Simulation summary

Within HSE06 hybrid DFT, SmMg2H7(001) (P41212) (a half layer of H termination above Mg, H, SmH3, H, Mg, 2 H, Mg, H, SmH3, H, Mg, 2 H, Mg, H, SmH3, H, Mg and 2 H, from the bulk band edges) (remark: 4f levels left out) is found to have an E_vac − E_CBM of 3.6 eV.
Within HSE06 hybrid DFT, CdZn3Te4(210) (P-43m) (a half layer of CdZn termination above Te, from the bulk band edges) is found to have an E_vac − E_CBM of 3.6 eV.
BaGa2O3S(110) (Imm2) (S termination above GaO, from the bulk band edges) was studied in r2SCAN meta-GGA, where its E_vac − E_CBM equals 3.4 eV.
The (110) surface of YScN2 (P4/mmm) (ending in YScN2 over YScN2, from the bulk band edges) was studied in r2SCAN meta-GGA, where its E_vac − E_CBM equals 3.0 eV.
BaMo2TeO9(001) (P21) (Ba termination above O, from the bulk band edges) was studied in HSE06 hybrid DFT, where its E_vac − E_CBM equals 2.4 eV.
The (110) surface of NaCdVO4 (Cmcm) (ending in O over V, Na and 2 O, from the bulk band edges) was studied in r2SCAN meta-GGA, where its E_vac − E_CBM equals 3.6 eV.
WMo3Se4S4(0001) (P3m1) (S termination above Mo, S and Se, from the bulk band edges) was studied in r2SCAN+rVV10, where its E_vac − E_CBM equals 4.8 eV.
Within r2SCAN+U, rosiaite-type manganese(II) antimonate(10-12) (O termination above Sb, from the bulk band edges) is found to have an E_vac − E_CBM of 5.2 eV.
Within HSE06 hybrid DFT, the (100) surface of Cd4TeSe3 (P-43m) (ending in half a plane of Cd over TeSe, from the bulk band edges) is found to have an E_vac − E_CBM of 4.3 eV.
Within HSE06 hybrid DFT, AgAlSeS(110) (Cc) (Ag termination above Se, from the bulk band edges) is found to have an E_vac − E_CBM of 3.7 eV.
Within r2SCAN meta-GGA, antifluorite magnesium methanide(331) (Mg termination above C, from the bulk band edges) is found to have an E_vac − E_CBM of 2.6 eV.
Within r2SCAN+rVV10, C16H8In2O10(100) (I4122) (H (out of In2H) termination above a half layer of H2O4, 2 O, 2 In (out of In2H) and 2 C, from the bulk band edges) is found to have an E_vac − E_CBM of 3.0 eV.
Ga3Al2P3S3(010) (Pmm2) (S termination above Al, from the bulk band edges) was studied in r2SCAN meta-GGA, where its E_vac − E_CBM equals 4.5 eV.
Within r2SCAN meta-GGA, the (001) surface of Cu3PSe3S (Cm) (ending in half a plane of Cu over 2 Se, from the bulk band edges) is found to have an E_vac − E_CBM of 4.1 eV.
Measurements on SrTe (Fm-3m) find an electron affinity of 2.4 eV (temperature dependence of conductivity and thermionic emission). The (210) surface of rock-salt SrTe (Fm-3m) (ending in SrTe over SrTe, from the bulk band edges) was studied in HSE06 hybrid DFT, where its E_vac − E_CBM equals 2.5 eV.
Ga3AlN4(11-1) (Cm) (Ga2N2 termination above GaAlN2, from the bulk band edges) was studied in r2SCAN meta-GGA, where its E_vac − E_CBM equals 3.1 eV.